AlF₃ (aluminum fluoride) (Cmcm, no. 63) by DFT (r2SCAN) => pressure coefficient of the band gap dE_g/dP 125 meV/GPa, calculated band gap volume deformation potential -6.02 eV, calculated direct-gap volume deformation potential aV -6.02 eV, bulk modulus 48.2 GPa; vs experiment: AlF3 (R-3c): bulk modulus 53.06 GPa (powder, 295 K, diamond-anvil X-ray diffraction)
Gd₃ScO (gadolinium scandium oxide) (Pm3̄m, no. 221) by DFT (r2SCAN) => logarithmic volume derivative of the magnetic moment 0.18, bulk modulus 63.7 GPa
MgPd₂As (magnesium palladium arsenide) (Pnma, no. 62) by DFT (r2SCAN) => product of resistivity and electron mean free path along the least favourable axis 46.3 ×10⁻¹⁶ Ω m²
FeRhIr4 (Pmmm) by DFT (r2SCAN) => avg. Bader vol. (Fe) 9.5 Å^3, avg. Bader vol. (Rh) 13.0 Å^3, avg. Bader vol. (Ir) 15.1 Å^3
Ba₃Zn₄Ge₄ (barium zinc germanide) (Immm, no. 71) by DFT (r2SCAN) => real permittivity ε′ at 633 nm 10, imaginary part of the relative permittivity at 633 nm 19
Ca2MgZn6 (P-3m1) by DFT (r2SCAN) => colour parameter L* 92, a* (CIELAB colour) -1, colour coordinate b* 7, chroma C* 7
YIrGe (yttrium iridium germanide) (Pnma, no. 62) by DFT (r2SCAN) => stiffness coefficient c44 92.8 GPa, stiffness coefficient c55 75.0 GPa, stiffness coefficient c66 75.4 GPa
WPd12 (Im-3) by DFT (r2SCAN) => reflectance at 450 nm 61 %, reflectance at 550 nm 59 %, reflectance at 633 nm 60 %, reflectance at 650 nm 60 %